First-principles data

compound & symmetry & system & theory & remark & result & measured \\
\hline
LiLaRu2O6 & P4/mmm, #123 & at 20 GPa & DFT (PBE) & doubtful & net spin moment 0.1 μ_B/atom & - \\
ordered GaP0.25As0.75 & P3m1, #156 & - & GW (G0W0@PBE) & - & calculated Eg 1.2 eV & GaP0.25As0.75 (alloy, F-43m): band gap = 1.72 eV (film, photoluminescence) \\
Ge2Si & I-4m2 & - & r2SCAN meta-GGA & - & softest optical mode frequency at q = 0 (negative if unstable) 83.41 cm⁻¹ & - \\
CaPb2AsBi & P3m1, #156 & - & revPBE & - & D(E) averaged from about 0.2 eV below to about 0.2 eV above EF 0.324 states/eV per atom & - \\
ordered CdS0.5Se0.5 & P3m1, #156 & at 2 GPa & DFT (PBEsol) & - & softest optical mode frequency at q = 0 (negative if unstable) 34.88 cm⁻¹ & - \\
Ag2Br3 & R-3c, #167 & - & PBE+SOC & - & D(E) averaged from about 0.2 eV below to about 0.2 eV above EF 1.124 states/eV per atom & - \\
Fe5Ni & C2/m & +1.2% uniaxial strain along [010] & DFT (PBEsol) & - & net spin moment 2.2 μ_B/atom & - \\
body-centered tetragonal In & - & +3% biaxial strain in the (001) plane & r2SCAN meta-GGA & - & D(E) averaged from about 0.2 eV below to about 0.2 eV above EF 0.460 states/eV per atom; mean Fermi speed 14.76 10⁵ m/s & - \\
Cd2HgS3 & Imm2, #44 & -1.5% biaxial strain in the (001) plane & DFT (PBEsol) & without LO-TO splitting & highest phonon wavenumber at q = 0 (without LO–TO splitting) 294 cm⁻¹ & - \\
gray selenium (Se) & - & +2.4% biaxial strain in the (0001) plane & PBE+D3(BJ) & - & V/N 25 Å³ per atom & unstrained Se (P3121): volume = 27.26 Å³/atom (diffraction) \\
dhcp Al & P63/mmc & +1.5% shear strain between [1-100] and [11-20] & DFT-LDA & - & D(E) averaged from about 0.2 eV below to about 0.2 eV above EF 0.409 states/eV per atom; mean Fermi speed 13.03 10⁵ m/s & - \\
Sc2In3Ga3O12 & R3, #146 & - & RPBE & doubtful & hole effective mass mh* harmonically averaged over directions 2.411 m0 & - \\
HfZr2VN2 & Amm2 & - & DFT (PBEsol) & - & ρ 8.599 g/cm^3; mean nearest-neighbour distance 2.124 Å; lattice parameter along the a axis 3.155 Å; lattice parameter b 7.657 Å; c 7.032 Å; average V-site bond length (3 nearest neighbors) 2.024 Å & - \\
HfWO4 & P4/mmm, #123 & +2% biaxial strain in the (110) plane & RPBE & - & V/N 11 Å³ per atom & - \\
TiCrC2 & P4/mmm, #123 & - & DFT (PBEsol) & doubtful & V/N 9 Å³ per atom & - \\
2H-InAs & - & - & PBE+D4 & - & B0 54 GPa & InAs (cubic, F-43m): bulk modulus = 58 GPa \\
MoReS2Se2 & - & two-dimensional (2D) nanosheet, +4.5% uniaxial strain in its plane, at right angles to a shortest lattice vector & rSCAN & - & calculated Eg 0.0 eV & - \\
Cd2Zn3SeTe4 & R3m & - & MACE-MPA-0 (machine-learned potential) & - & V/N 31 Å³ per atom & - \\
Li8WO6 & R-3, #148 & - & DFT (PBE) & - & ρ 4.247 g/cm^3; mean nearest-neighbour distance 1.930 Å; lattice parameter along the a axis 5.421 Å; c 15.46 Å; average W-site bond length (6 nearest neighbors) 2.082 Å & - \\
SrVAs2 & I4/mmm, #139 & - & PET-OMat-S (machine-learned potential) & - & shear modulus (VRH average) 35.50 GPa; polycrystalline Young's modulus (Hill) 89.98 GPa; stiffness matrix element C11 109.6 GPa; stiffness matrix element C12 44.94 GPa; stiffness matrix element C13 42.39 GPa; stiffness matrix element C33 102.1 GPa & - \\
MnTiO3 & R3c, #161 & at 4 GPa & DFT (PBEsol) & doubtful & electron effective mass 1.92 m0 & - \\
ordered Cd0.2Hg0.8S & I-4m2, #119 & +4.5% uniaxial strain along [110] & DFT (PBE) & - & lattice parameter along the a axis 4.297 Å; c 29.31 Å; ρ 6.610 g/cm^3; mean nearest-neighbour distance 2.598 Å; min. S–1NN distance 2.582 Å; maximum first-shell S–neighbour separation r_max 2.606 Å & - \\
Ga2AlB3P6 & Amm2, #38 & - & r2SCAN+D3(BJ) & - & calculated Eg 0.9 eV & - \\
ilmenite-type MnSnO3 & R-3 & - & DFT (PBE) & - & V/N 12 Å³ per atom & volume = 12.02 Å³/atom (diffraction) \\